Calculated properties

Sc2Rh5Si (Pbam) / r²SCAN / E_form: -0.93 eV/atom
InSnO₂ (R3̄m) / r²SCAN+rVV10 / atomic volume: 15.6 Å^3/atom
Ti3Ni4Zn (R-3m), (01-18) surface, no spin / r²SCAN / work function: 4.17 eV
Ti₃Rh₂Cd₃ (P6̄2m) / r²SCAN / atomic volume: 17.2 Å^3/atom
FeTh₅Se₄ (C2/m) / r²SCAN / elongation of the Wulff shape: 1.05 / equilibrium crystal shape (ECS) flatness: 1.03 / dominant facet family's share of the equilibrium crystal shape (ECS) area: 24 % / weighted surface energy γ̄ (Wulff shape): 0.79 J/m² / formation energy E_f of 5 nm NPs: -1.214 eV/atom / Wulff crystal sphericity: 0.87
calcite CaCO₃ (R3̄c) / r²SCAN / volumetric mass density: 2.71 g/cc / atomization energy per atom: 6.08 eV/atom [observed: density 2.71 g/cm³ (calcite, 298 K), cohesive energy 2850 kJ/mol, or 5.908 eV per atom (standard enthalpy of atomisation)]
uzonite (As₄S₅), point defect Cuᵢ / r²SCAN+rVV10, against HSE06's band edges / defect donor level below the conduction band edge: 0.58 eV / EA − EV: 1.94 eV / energy separation between the deepest defect level and the nearest band edge: 0.58 eV
Ni3CdN (Pm-3m) / LDA / atomic volume: 10.6 Å^3/atom [observed: volume 11.40 Å³/atom (diffraction)]
orthorhombic SmInO₃ / HSE / volumetric mass density: 7.81 g/cc / decomposition energy (negative if stable): 34 meV atom⁻¹
Ga4GeSb2Te (I-42m) / HSE / computed energy gap: 0.82 eV
RuAs₃O₇ (Cmcm) / r²SCAN+rVV10 / net magnetic moment μ: 0.00 μ_B/atom
NbCuSi (Pnma), (101) surface / r²SCAN / work function: 4.81 eV
CaBi₂Te₄ (R3̄m) / HSE06+D3 / atomic volume: 32.2 Å^3/atom
BaMo₃Te₃ (P6₃/m) / r²SCAN / atomic volume: 26.5 Å^3/atom
SrTi₂O₅ (Pnma) / HSE / electron complexity factor (HSE06): 1.3 / HSE06 conduction-band effective mass in the light-mass direction: 1.11 m0 / HSE06 conduction-band effective mass in the heavy-mass direction: 5.50 m0 / smallest HSE06 direct gap between the first and second conduction bands near the band edge: 0.00 eV / assured electron complexity factor (HSE06): 1.3 / assured electron density-of-states effective mass (HSE06): 2.34 m0
La₄S₂Br₃ (P3̄m1) / r²SCAN+rVV10 / Φ (lowest-energy face, lowest-energy termination): 4.05 eV
Zr4GaN2 (Cmcm), compare: mixture / LDA against the same mixture relaxed again / energy above the competing phase assemblage in the local-density approximation: 21 meV atom⁻¹
ZrO2 (P42/nmc), interstitial Al / r²SCAN, against HSE06's band edges / energy separation between the deepest defect level and the nearest band edge: 0.85 eV
Ca3FeScSi3O12 (Ia-3) / r²SCAN+U / shear modulus: 84 GPa / Young's modulus: 213 GPa
NbZn₂Ga (P4/mmm) / r²SCAN+rVV10 / E_form: -0.33 eV/atom
Rb3PbNb4(PO4)8 (Cm) / HSE / E_form: -2.46 eV/atom
BiScTe₃ (R3m) / HSE / computed energy gap: 0.98 eV
HfPd₁₂Sn₃ (P4/mmm) / r²SCAN / volumetric mass density: 11.78 g/cc / decomposition energy (negative if stable): 0 meV atom⁻¹ / atomization energy per atom: 4.69 eV/atom / D(EF): 0.20 per eV per atom
InSb₃Se₆ (R3m) / HSE06+D3 / computed energy gap: 0.36 eV
Y₅ThN₄ (C2/m) / r²SCAN / shear modulus: 71 GPa / Young's modulus: 177 GPa
NiPtSi (Pnma) / r²SCAN / net magnetic moment μ: 0.00 μ_B/atom
Y₃AlN₂ (P6₃/mmc) / r²SCAN+rVV10 / net magnetic moment μ: 0.00 μ_B/atom
Bi₃Ta₁₂MoO₃₆ (P1) / r²SCAN (remark: the magnetic order is undecided) / net magnetic moment μ: 0.06 μ_B/atom
Ba₂SnSb₃ (Pm) / r²SCAN+rVV10 / E_form: -0.81 eV/atom
PtSbSe (P2₁3) / r²SCAN+rVV10 / shear modulus: 43 GPa / Young's modulus: 114 GPa
Mg₂CdWO₆ (P1̄) / HSE / E_form: -2.20 eV/atom
Dy₂Rh₃Si (R3̄m), (011̄2) slab / r²SCAN / specific surface energy: 1.63 J/m²